Calculated properties

formula; space group; case; lab value; theory; remark; top optical phonon [cm-1]
δ-tungsten carbide; -; +2.25% shear strain between [0001] and [11-20]; -; DFT (PBEsol); without LO-TO splitting; 641
Ge1 Rb2 Se4 Zn1; I-42m; -3% biaxial strain in the (100) plane; -; DFT (PBEsol); without LO-TO splitting; 284
Al4 Au4 La1 Sc2 Y1; C2/m; -; -; PET-OMAD-S (machine-learned potential); without LO-TO splitting; 327
Ba1 Cu1 O4; P-1; -; -; hybrid DFT (HSE06); without LO-TO splitting; 1283
NaCd2GaO4; I-42m; on the lattice of AgCd2GaO4; -; DFT (PBEsol); without LO-TO splitting; 614
Ag2 Sb1; Fm-3m; -; -; BEEF-vdW; without LO-TO splitting; 120
2H-BaNiO3; P63/mmc; +1% biaxial strain in the (0001) plane; -; DFT (PBEsol); without LO-TO splitting; 639
C2 Cr1 Mo1 Ta1 V1; P4mm; -; -; DFT (r2SCAN); without LO-TO splitting; 704
AgZnPO4; I-4; -1.6% biaxial strain in the (001) plane; -; PBEsol+U; without LO-TO splitting; 996
Fe1 Mn2 Ti3; P4/mmm; -; -; DFT (PBEsol); without LO-TO splitting; 336
Co4CuAgAl2; Cmmm; +3% biaxial strain in the (001) plane; -; DFT (r2SCAN); without LO-TO splitting; 324
Ga2 Mg1 S3 Se1; P1; -; -; hybrid DFT (HSE06); without LO-TO splitting; 359
SrSiN2; I-42d; on the lattice of SrGeN2; -; PET-OMat-S+D3(BJ) (machine-learned potential); without LO-TO splitting; 834
zinc-blende GaN; F-43m; +2.25% uniaxial strain along [111]; unstrained GaN (F-43m): highest zone-centre phonon 552 cm⁻¹; DFT (r2SCAN); without LO-TO splitting; 543
Nb1 Ni2 Si2; I4/mmm; -; -; DFT (LDA); without LO-TO splitting; 560
TiSi (titanium monosilicide); P63/mmc; -; -; hybrid DFT (HSE06); without LO-TO splitting; 438
B1 scandium monosulfide; -; -2.25% uniaxial strain along [001], other dimensions held; -; hybrid DFT (HSE06); without LO-TO splitting; 377
Ag1 As1 O4 Zn1; I-4; +1.5% biaxial strain in the (001) plane, other dimensions held; -; DFT (r2SCAN); without LO-TO splitting; 824
F6 Ni1 Sc1; R-3; -; -; PET-OMat-S (machine-learned potential); without LO-TO splitting; 637
P2 Se1; P21/m; +1.5% biaxial strain in the (001) plane, other dimensions held; -; DFT (LDA); without LO-TO splitting; 446
wurtzite gallium phosphide; -; +0.75% biaxial strain in the (10-10) plane; unstrained GaP (F-43m): highest zone-centre phonon 364.2 cm⁻¹ (far-infrared ellipsometry); r²SCAN+D3(BJ)-ATM; without LO-TO splitting; 373
antifluorite magnesium silicide; -; -; highest zone-centre phonon 266.9 cm⁻¹ (300 K, infrared-active TO mode); hybrid DFT (HSE06); without LO-TO splitting; 282
Al2 Co3 Ge2; Immm; +1% biaxial strain in the (100) plane, other dimensions held; -; DFT (PBEsol); without LO-TO splitting; 371
Br4 Rb2 Se1; I4/mmm; -1% biaxial strain in the (110) plane; -; DFT (PBEsol); without LO-TO splitting; 180
Al5N2As3; R3m; on the lattice of Al5N2P3; -; DFT (r2SCAN); without LO-TO splitting; 755
ordered PbHg2S0.5Te2.5; P3m1; on the lattice of Cd2Hg4STe5; -; DFT (r2SCAN); without LO-TO splitting; 194
Mg2ZnGa5; Cmmm; -; -; DFT (PBEsol); without LO-TO splitting; 246
K2Na2SiO4; C2/m; -; -; SevenNet-l3i5+D3(BJ) (machine-learned potential); without LO-TO splitting; 627
Al1 Ga1 N1 P1; P3m1; -0.75% uniaxial strain along [11-20]; -; SevenNet-l3i5 (machine-learned potential); without LO-TO splitting; 659
cubic boron arsenide; -; -2% uniaxial strain along [001]; unstrained BAs (zinc blende, F-43m): highest zone-centre phonon 698 cm⁻¹ (single crystal, 294 K, Raman spectroscopy); DFT (r2SCAN); without LO-TO splitting; 709
Cu1 Mg1 Pd2; P4/mmm; -; -; PET-OMat-S (machine-learned potential); without LO-TO splitting; 280
TeS2 (tellurium disulfide); R-3m; -3% biaxial strain in the (0001) plane, other dimensions held; -; r²SCAN+D3(BJ); without LO-TO splitting; 323